Calculated properties

## AuMg3Zn2 [Amm2]
DFT (r2SCAN) results
volume: 17 Å³ per atom

## LiScAlBiO$_{6}$ [R3]
DFT (r2SCAN) results
volume: 11 Å³ per atom

## V$_{2}$NiSi$_{2}$ [Immm]
DFT-PBEsol results
volume: 12 Å³ per atom

## Mg$_{3}$Ca [P6$_{3}$/mmc]
SCAN+rVV10 results
volume: 27 Å³ per atom

## AgCd$_{2}$AlSe$_{4}$ [I$\bar{4}$2m]
optB88-vdW results
volume: 28 Å³ per atom

## LaNi$_{5}$Al$_{2}$ [I4/mmm]
DFT (r2SCAN) results
volume: 14 Å³ per atom

## Sc$_{2}$MnOs$_{2}$Sn [P$\bar{3}$m1]
DFT (r2SCAN) results
volume: 17 Å³ per atom

## tetragonal BaO$_{2}$, biaxial ε$_{∥}$ = -3%, (110) plane
PET-OMat-S (machine-learned potential) results
volume: 17 Å³ per atom
expt.: unstrained BaO2 (I4/mmm): volume = 16.33 Å³/atom (diffraction)

## LaAl$_{3}$C$_{3}$ [P6$_{3}$/mmc]
DFT (r2SCAN) results
volume: 13 Å³ per atom

## Au2GeSe2Te [Imm2]
GAM results
volume: 30 Å³ per atom

## YScInN$_{3}$ [Imm2]
r2SCAN+rVV10 results
volume: 13 Å³ per atom

## SrAuCuSi2 [I-4m2]
DFT-PBEsol results
volume: 18 Å³ per atom

## BaMg$_{2}$P$_{2}$O$_{8}$ [P$\bar{3}$]
mBEEF results
volume: 15 Å³ per atom

## LaAuGa6 [P4/mmm], at 10 GPa
optB88-vdW results
volume: 18 Å³ per atom

## In$_{2}$Ga$_{2}$As$_{3}$Sb [P3m1], biaxial ε$_{∥}$ = +0.5%, (0001) plane
DFT (LDA) results
volume: 27 Å³ per atom

## BeZn$_{2}$STe$_{2}$ [P6$_{3}$mc], biaxial ε$_{∥}$ = -1.5%, (11$\bar{2}$0) plane
hybrid DFT (HSE06) results
volume: 23 Å³ per atom

## CaAu [Cmcm]
SevenNet-l3i5 (machine-learned potential) results
volume: 26 Å³ per atom

## Hg$_{3}$As$_{2}$I$_{2}$ [C2/m], under an applied pressure of 3 GPa
rVV10 results
volume: 30 Å³ per atom

## AlNiP [P63/mmc]
DFT-PBEsol results
volume: 13 Å³ per atom

## In$_{2}$O$_{3}$ [Pbcn], uniaxial strain ∥ [010]: +0.75%
DFT-PBEsol results
volume: 12 Å³ per atom
expt.: unstrained In2O3 (R-3c): volume = 12.61 Å³/atom (diffraction)

## orthorhombic NiSi [Pnma], uniaxial strain ∥ [100]: -2%
r2SCAN+rVV10 results
volume: 12 Å³ per atom
expt.: unstrained NiSi (Pnma): volume = 12.10 Å³/atom (diffraction)

## MgCd$_{3}$SeTe$_{3}$ [P3m1]
DFT (LDA) results
volume: 31 Å³ per atom

## TlHgRhI$_{6}$ [P312]
hybrid DFT (HSE06) results
volume: 41 Å³ per atom

## HfPdAgAl [F$\bar{4}$3m]
DFT-PBEsol results
volume: 17 Å³ per atom

## V$_{2}$Co$_{3}$Al [P4/mmm]
DFT (r2SCAN) results
volume: 12 Å³ per atom

## Mg2Al2Te4Se [P-3m1]
r2SCAN+D3(BJ) results
volume: 28 Å³ per atom

## ScIn$_{3}$ [I4/mmm]
DFT-PBEsol results
volume: 22 Å³ per atom
expt.: ScIn3 (Pm-3m): volume = 22.18 Å³/atom (diffraction)

## HgSnS$_{2}$ [R$\bar{3}$m]
DFT (r2SCAN) results
volume: 23 Å³ per atom

## ordered CaAs$_{0.25}$P$_{2.75}$ [P1], biaxial ε$_{∥}$ = -2%, (100) plane
DFT (r2SCAN) results
volume: 22 Å³ per atom

## Ta$_{2}$Ni [Fmmm]
DFT-PBEsol results
volume: 15 Å³ per atom
expt.: Ta2Ni (I4/mcm): volume = 15.69 Å³/atom (diffraction)

## Cr$_{2}$Ta$_{2}$C$_{3}$ [C2/m]
hybrid DFT (HSE06) results
volume: 11 Å³ per atom

## WN [P$\bar{6}$2m]
DFT (r2SCAN) results
volume: 11 Å³ per atom
expt.: WN (P-6m2): volume = 10.23 Å³/atom (diffraction)